Task: estimate the B3LYP result for Si2ON2 (Cmc21).
Answer: theoretical smallest direct gap 6.82 eV

Experimentally, Tl2Hg3Se4 (C2/c) has an optical gap of 1.57 eV (at an unstated temperature).
Q: What does QSGW with the vertex give for Tl2Hg3Se4 (C2/c) (lattice parameters and atomic positions from r2SCAN+rVV10)?
A: The theoretical smallest direct gap is 2.12 eV.

Q: What does r2SCAN0 give for RhAs3 (Im-3)?
A: The theoretical smallest direct gap is 0.81 eV.

When Pb7Bi4Se13 (C2/m) is measured, the band gap is 0.29 eV (monoclinic).
Task: estimate the G0W0 from r2SCAN, plus r2SCAN's shift by spin-orbit coupling result for Pb7Bi4Se13 (C2/m) (lattice parameters and atomic positions from r2SCAN+rVV10).
Answer: theoretical smallest direct gap 0.39 eV

In the lab, RbCuZrSe3 (Cmcm) shows a band gap of 0.95 eV (diffuse reflectance).
Q: What does mBJ give for RbCuZrSe3 (Cmcm) (on the r2SCAN+rVV10 structure)?
A: The theoretical smallest direct gap is 0.56 eV.

Q: What does B3LYP give for K3CdB5O10 (P21/c) (remark: it relaxed far from the starting structure)?
A: The theoretical smallest direct gap is 5.62 eV.

As measured, CuCl (F-43m) has a band gap of 3.4 eV (direct).
Task: estimate the vdW-DF3-opt2 result for nantokite (CuCl).
Answer: theoretical smallest direct gap 0.54 eV

When Sr3Cu2Sc2O5S2 (I4/mmm) is measured, the band gap is 3.3 eV (polycrystal, 295 K, diffuse reflectance).
Task: estimate the PBE0 result for Sr3Cu2Sc2O5S2 (I4/mmm) (on the r2SCAN structure).
Answer: theoretical smallest direct gap 3.80 eV